ordered Hf0.5Zr0.5Mn2 (space group P63mc, No. 186), spin-paired calculation by LDA (remark: doubtful: it includes the strain energy of another functional's geometry) => energy difference ΔE with respect to the ferromagnetically initialised state -2.98 meV per Mn atom
GaP (gallium phosphide) (space group R-3m, No. 166), (0001) plane strained biaxially by +1.2% by GFN1-xTB (tight binding) => volume 24.0 Å³ per atom [measured: unstrained GaP (F-43m): volume = 20.24 Å³/atom (diffraction)]
PbHfO3 (lead hafnate) (space group I4/m, No. 87) by r²SCANh => calculated band-gap energy 3.54 eV [measured: PbHfO3 (perovskite, Pbam): band gap = 3.4 eV (optical measurement)]
TlPbI3 (space group Cmcm), +4.5% shear strain between [001] and [100] by LDA => electron band mass 0.35 m0
zinc-blende beryllium selenide (space group F-43m, No. 216) by r2SCAN => volume 17.2 Å³ per atom
ordered PbZnSeTe0.5S0.5 (space group P3m1, No. 156) by PET-MAD-S 1.6 (machine-learned potential) (remark: without LO-TO splitting) => ω_max(Γ) 275 cm-1
TaNbCN (space group P-6, No. 174) by PET-OMat-S (machine-learned potential) => elastic modulus C44 155.8 GPa
Mg5S3Se2 (space group R3m) by MACE-MPA-0 (machine-learned potential) => lowest optical phonon frequency at Γ (imaginary shown as negative) 43.33 cm-1
CuBi (space group R-3m, No. 166) by LDA => mean density of states in a window of roughly ±0.2 eV centred on E_F 0.441 states/eV per atom, average electron speed at the Fermi level 12.31 10⁵ m/s
TaNb2C3 (space group P-3m1, No. 164) by MACE-MPA-0 (machine-learned potential) => lowest optical phonon frequency at Γ (imaginary shown as negative) 100.4 cm-1
TiSiO4 (titanium orthosilicate) (space group Cmmm, No. 65), (001) plane strained biaxially by +0.8% by PBE (remark: doubtful) => ⟨ε_∞⟩ 5.775
AgHgAsS3 (space group Cc) by r2SCAN => a-axis lattice constant 6.697 Å, b-axis lattice constant 11.35 Å, cell length c 7.845 Å, density 5.849 g/cm^3, average nearest-neighbour interatomic distance 2.344 Å, β (conventional cell) 114.0 degrees [measured: a = 6.643, c = 7.732 Å (X-ray diffraction, on the paper's own axes), density = 6.15 g/cm³ (laffittite, calculated from lattice parameters, X-ray)]
In4NPSb2 (space group R3m) by PBE => volume 28.9 Å³ per atom
WGeSi (space group Cmcm, No. 63) by PBEsol (remark: doubtful) => mean density of states in a window of roughly ±0.2 eV centred on E_F 0.145 states/eV per atom
In3GaO6 (space group R3) by PBEsol (remark: doubtful) => m_h* (harmonic average over directions) 1.678 m0
BAs (boron arsenide), sheet by WC => valence band maximum below the vacuum level 5.01 eV
ordered In0.75Ga0.25Sb0.5P0.5 (space group Cmm2, No. 35), under 1 GPa pressure by PBEsol => maximum first-shell bond length around gallium 2.618 Å, volume change -1.732 %
AlMoCo6 (space group P-6m2), -0.8% biaxial strain in the (11-20) plane by EAM (force field) => energy relative to the unstrained structure 0.675 meV per atom, mean in-plane normal stress in the tension-positive convention -1.015 GPa
RbCl (rubidium chloride) (space group Pm-3m, No. 221), +1% (110) biaxial strain, out-of-plane dimension fixed by PET-OMat-S (machine-learned potential) => energy relative to the unstrained structure 0.736 meV per atom, mean in-plane normal stress in the tension-positive convention 0.357 GPa
Ge3Si2C (space group P3m1, No. 156) by GFN1-xTB (tight binding) => lowest optical phonon frequency at Γ (imaginary shown as negative) 55.72 cm-1
MnPdNi6 (space group P4/mmm, No. 123) by PBEsol => volume 11.1 Å³ per atom
CuPt-ordered In0.5Ga0.5Sb, (0001) plane strained biaxially by -0.8% by PET-MAD-S 1.6 (machine-learned potential) (remark: without LO-TO splitting) => ω_max(Γ) 206 cm-1
CaZrNi4Ge4 (space group C2/m, No. 12) by PET-OMat-S (machine-learned potential) => lowest optical phonon frequency at Γ (imaginary shown as negative) 57.59 cm-1
NdFeO3 (neodymium orthoferrite) (space group Pm-3m, No. 221) by LAK (remark: not the ground state) => mean density of states in a window of roughly ±0.2 eV centred on E_F 1.345 states/eV per atom, spin polarization ratio near the Fermi energy 78.39 %, maximum atom-resolved spin moment 3.672 Bohr magnetons [measured: NdFeO3 (Pnma): ordered moment = 4.57 μB (for Fe, 43 K)]